Simulation summary

Crystal; Symmetry; System; Theory; Result; observed
3R-molybdenum disulfide; R3m; -; r2SCAN with independent particles and HSE06's gap; "spread of the onset of absorption between polarisations 0.67 eV; electronic permittivity by independent particles 12.01; limiting solar efficiency of a film 30 nm thick 7.86 %; absorption coefficient at 589 nm 0.00 per μm"; MoS2 (P63/mmc): electronic permittivity = 6.2 (single crystal, along c, oscillator fit to polarized infrared reflectance)
Ni11NbO8(BO3)4; Pmc21; -; r2SCAN+U; bulk modulus 182 GPa; -
Ca2AgSi3(010) surface; Fmmm; -; r²SCAN; surface energy 1.1 J/m²; -
orthorhombic iron disilicide; -; temperature: 600, carriers: holes, doping: 19; r²SCAN; "ratio of the best axis's peak power factor with holes at 600 K by AMSET to the worst axis's at that doping 1.8; peak figure of merit with holes at 600 K for an assumed lattice 0.84; holes' deformation potential 1.8 eV; electronic permittivity, as AMSET was given it 21.0; static permittivity, as AMSET was given it 39.2; polar phonon's effective energy 57 meV"; -
NbB3; C2/c; -; r²SCAN; net magnetic moment 0.0 μB per atom; -
Magnéli phase V5O9; P-1; -; r2SCAN+U; net magnetic moment 0.5 μB per atom; -
Ti4TaC4; I4/m; -; Ziman's formula (on r2SCAN's electron-phonon coupling, with PBEsol's spin-orbit correction); rise of the phonon-limited resistivity with temperature at 300 K in r2SCAN, with any correction for spin-orbit coupling 0.475 % per K; -
Hf2Mo2C3(31-1) surface; C2/m; -; r²SCAN; surface energy 2.0 J/m²; -
Sc3GaO6; R-3; temperature: 300; Boltzmann equation in the hybrid HSE06; "mean lattice thermal conductivity at 300 K by the Boltzmann equation in HSE06 12.33 W/(m K); lattice thermal conductivity in its worst direction at 300 K by the Boltzmann equation in HSE06 11.68 W/(m K); ratio of the best direction's lattice thermal conductivity to the worst's at 300 K by the Boltzmann equation in HSE06 1.08; mean width of the phonons, as a share of their frequency, at 300 K by the Boltzmann equation in HSE06 1.59 %; share of the lattice thermal conductivity that is tunnelling between modes at 300 K by the Boltzmann equation in HSE06 6.55 %"; -
antiperovskite Ca3GeN; -; -; PBEsol; "density 3.20 g/cm³; energy above competing phases 5 meV/atom; states at Fermi level 0.86 per eV per atom"; -
Ca3Cu4Zn4(100) surface; Immm; -; r²SCAN; surface energy 0.9 J/m²; -
Na3BiO4; P2/c; -; HSE06; computed band gap 2.6 eV; band gap = 2.61 eV (monoclinic, powder)
KBe2(BO3)F2 (KBBF); R-3c; -; r²SCAN; formation energy -3.0 eV per atom; -
CaGa2O4; P21; -; r2SCAN+rVV10; volume 13 Å³ per atom; CaGa2O4 (P21/c): volume = 13.29 Å³/atom (diffraction)
Cu2InGaSe4; I-4; -; r²SCAN; "density 5.62 g/cm³; energy above competing phases 4 meV/atom; cohesive energy 3.46 eV/atom"; -
ordered Ta0.5Nb0.5O2; P21; -; HSE06; net magnetic moment 0.0 μB per atom; -